Measurements on Cu3Sn (Fm-3m) find a = 6.11 Å (γ, cF16). Measurements on Cu3Sn (phase not stated) find a density of 8.9 g/cm³ (298 K). Within r²SCAN, gamma-Cu3Sn is found to have a lattice parameter a of 6.087 angstrom, a mass density of 9.111 g/cm³, a mean NN distance of 2.636 angstrom, a minimum distance from Sn to its nearest neighbors of 2.636 angstrom and a longest Sn–neighbour distance in the first coordination sphere of 2.636 angstrom.
Within r²SCAN, Sn2Pb2GeSTe4 (No. 44) (-1% biaxial strain in the (001) plane) is found to have a lattice parameter a of 4.387 angstrom, a b-axis lattice constant of 21.86 angstrom, a lattice parameter c of 6.482 angstrom, a mass density of 6.769 g/cm³, a mean NN distance of 2.885 angstrom and a minimum distance from Te to its nearest neighbors of 3.006 angstrom.
CI3F3Si (C2/m) (at 4.5 GPa) was studied in HSE06+D3, where its lattice parameter a equals 11.85 angstrom, its b-axis lattice constant equals 9.639 angstrom, its lattice parameter c equals 6.369 angstrom, its mass density equals 4.413 g/cm³, its mean NN distance equals 1.806 angstrom and its minimum distance from I to its nearest neighbors equals 2.372 angstrom.
CdHfF6 (cadmium hafnium fluoride) (No. 225) was studied in r²SCAN, where its lattice parameter a equals 8.426 angstrom, its mass density equals 4.496 g/cm³ and its mean NN distance equals 2.018 angstrom.
In the lab, C18H10Cl2O2S2 (P-1) shows a = 3.861, b = 8.825, c = 11.232 Å (single crystal, 130 K, single-crystal X-ray diffraction, on the paper's own axes). C18H10Cl2O2S2 (P-1) (-1.2% uniaxial strain along [100]) was studied in r2SCAN+D3(BJ), where its lattice parameter a equals 3.779 angstrom, its b-axis lattice constant equals 8.772 angstrom, its lattice parameter c equals 11.25 angstrom, its mass density equals 1.761 g/cm³, its mean NN distance equals 1.266 angstrom and its minimum distance from H to its nearest neighbors equals 1.080 angstrom.
BaCuZn2 intermetallic (No. 63) (+2% biaxial strain in the (100) plane) was studied in r²SCAN, where its lattice parameter a equals 4.064 angstrom, its b-axis lattice constant equals 11.99 angstrom, its lattice parameter c equals 7.656 angstrom, its mass density equals 5.904 g/cm³, its mean NN distance equals 2.697 angstrom and its minimum distance from Ba to its nearest neighbors equals 3.232 angstrom.
When SnS2 (R-3m) is measured, a = 3.64, c = 53 Å (rhombohedral R-3m). When SnS2 (P-3m1) is measured, the density is 4.6 g/cm³ (specific gravity relative to water). SnS2 (tin sulfide) (No. 166) was studied in r2SCAN+D3(BJ), where its lattice parameter a equals 3.659 angstrom, its lattice parameter c equals 53.49 angstrom, its mass density equals 4.407 g/cm³, its mean NN distance equals 2.569 angstrom, its minimum distance from Sn to its nearest neighbors equals 2.568 angstrom and its longest Sn–neighbour distance in the first coordination sphere equals 2.569 angstrom.
Within HSE06, Li2HgGeS2Se2 (No. 42) (-1% biaxial strain in the (001) plane) is found to have a lattice parameter a of 7.874 angstrom, a b-axis lattice constant of 8.043 angstrom, a lattice parameter c of 11.49 angstrom, a mass density of 4.646 g/cm³, a mean NN distance of 2.352 angstrom and a minimum distance from S to its nearest neighbors of 2.229 angstrom.
MgCd2Zn2O5 (magnesium cadmium zinc oxide) (No. 22) was studied in r²SCAN, where its lattice parameter a equals 4.726 angstrom, its b-axis lattice constant equals 4.732 angstrom, its lattice parameter c equals 24.20 angstrom, its mass density equals 5.644 g/cm³ and its mean NN distance equals 2.025 angstrom.
Within r²SCAN, Sc6RuSe2 (scandium ruthenium selenide) (No. 189) (at 12 GPa) is found to have a lattice parameter a of 7.198 angstrom, a lattice parameter c of 3.595 angstrom, a mass density of 5.444 g/cm³, a mean NN distance of 2.689 angstrom, a minimum distance from Ru to its nearest neighbors of 2.555 angstrom and a longest Ru–neighbour distance in the first coordination sphere of 2.555 angstrom.
YAu2GaAl intermetallic (No. 129) (+0.8% biaxial strain in the (001) plane) was studied in r²SCAN, where its lattice parameter a equals 4.312 angstrom, its lattice parameter c equals 10.54 angstrom, its mass density equals 9.817 g/cm³, its mean NN distance equals 2.667 angstrom, its minimum distance from Y to its nearest neighbors equals 3.259 angstrom and its longest Y–neighbour distance in the first coordination sphere equals 3.445 angstrom.
BaRu2Ge2 (barium ruthenium germanide) (No. 70) (+3% biaxial strain in the (010) plane) was studied in r²SCAN, where its lattice parameter a equals 6.672 angstrom, its b-axis lattice constant equals 10.33 angstrom, its lattice parameter c equals 13.00 angstrom, its mass density equals 7.188 g/cm³, its mean NN distance equals 2.625 angstrom and its minimum distance from Ba to its nearest neighbors equals 3.360 angstrom.
Ti2Ni2Au intermetallic (No. 127) was studied in PBEsol, where its lattice parameter a equals 6.749 angstrom, its lattice parameter c equals 3.005 angstrom, its mass density equals 9.948 g/cm³ and its mean NN distance equals 2.480 angstrom.
IrCuZnGa intermetallic (No. 119) (-1.2% biaxial strain in the (001) plane) was studied in r²SCAN, where its lattice parameter a equals 3.775 angstrom, its lattice parameter c equals 7.429 angstrom, its mass density equals 12.26 g/cm³, its mean NN distance equals 2.648 angstrom, its minimum distance from Zn to its nearest neighbors equals 2.648 angstrom and its longest Zn–neighbour distance in the first coordination sphere equals 2.669 angstrom.
PdPbF6 (palladium lead fluoride) (No. 166) was studied in PBEsol, where its lattice parameter a equals 7.275 angstrom, its lattice parameter c equals 6.940 angstrom, its mass density equals 6.697 g/cm³ and its mean NN distance equals 2.015 angstrom.
Experimentally, Ag2ZnSiS4 (monoclinic, Pc) at ambient pressure has a density of 4.366 g/cm³ (calculated from X-ray cell). wurtz-kesterite Ag2ZnSiS4 (at 3 GPa) was studied in HSE06, where its lattice parameter a equals 6.366 angstrom, its b-axis lattice constant equals 6.490 angstrom, its lattice parameter c equals 10.05 angstrom, its mass density equals 4.492 g/cm³, its mean NN distance equals 2.236 angstrom and its minimum distance from Zn to its nearest neighbors equals 2.309 angstrom.
Within r²SCAN, an atomically thin sheet of W3MoS7Se is found to have a lattice parameter a of 3.198 angstrom, a b-axis lattice constant of 11.08 angstrom, a mean NN distance of 2.416 angstrom and a distance between the outermost atomic planes of 3.320 angstrom.
Measurements on SrTa4O11 (P6322) at ambient pressure find a = 6.254, c = 12.332 Å (295 K, diffraction). SrTa4O11 (strontium tantalum oxide) (No. 182) (at 4 GPa) was studied in HSE06, where its lattice parameter a equals 6.206 angstrom, its lattice parameter c equals 12.28 angstrom, its mass density equals 8.005 g/cm³, its mean NN distance equals 2.000 angstrom, its minimum distance from O to its nearest neighbors equals 1.947 angstrom and its longest O–neighbour distance in the first coordination sphere equals 2.042 angstrom.
ordered Ga0.5Al0.5Sb (No. 8) was studied in PBEsol, where its lattice parameter a equals 6.314 angstrom, its b-axis lattice constant equals 5.366 angstrom, its lattice parameter c equals 6.195 angstrom, its mass density equals 6.186 g/cm³, its mean NN distance equals 2.805 angstrom and its conventional-cell β equals 119.5 degrees.
Within rev-vdW-DF2, WV2Se4Te2 (No. 156) (spins ferromagnetic) is found to have a lattice parameter a of 3.394 angstrom, a lattice parameter c of 20.28 angstrom, a mass density of 7.031 g/cm³ and a mean NN distance of 2.582 angstrom.
Within PBEsol, La6As2P3Te (C2/m) is found to have a lattice parameter a of 18.77 angstrom, a b-axis lattice constant of 4.294 angstrom, a lattice parameter c of 8.641 angstrom, a mass density of 5.903 g/cm³, a mean NN distance of 2.994 angstrom and a conventional-cell β of 103.5 degrees.
Sc4S3 (scandium sulfide) (No. 65) was studied in r²SCAN, where its lattice parameter a equals 7.240 angstrom, its b-axis lattice constant equals 10.21 angstrom, its lattice parameter c equals 3.642 angstrom, its mass density equals 3.404 g/cm³, its mean NN distance equals 2.553 angstrom and its minimum distance from S to its nearest neighbors equals 2.551 angstrom.
Within PBEsol, NaZn2AlSe4 (sodium zinc aluminum selenide) (No. 42) is found to have a lattice parameter a of 8.432 angstrom, a b-axis lattice constant of 8.434 angstrom, a lattice parameter c of 10.93 angstrom, a mass density of 4.245 g/cm³ and a mean NN distance of 2.455 angstrom.
Within r²SCAN, IrPt3Cu2Al3 intermetallic (No. 25) is found to have a lattice parameter a of 4.173 angstrom, a b-axis lattice constant of 4.291 angstrom, a lattice parameter c of 8.175 angstrom, a mass density of 11.18 g/cm³ and a mean NN distance of 2.473 angstrom.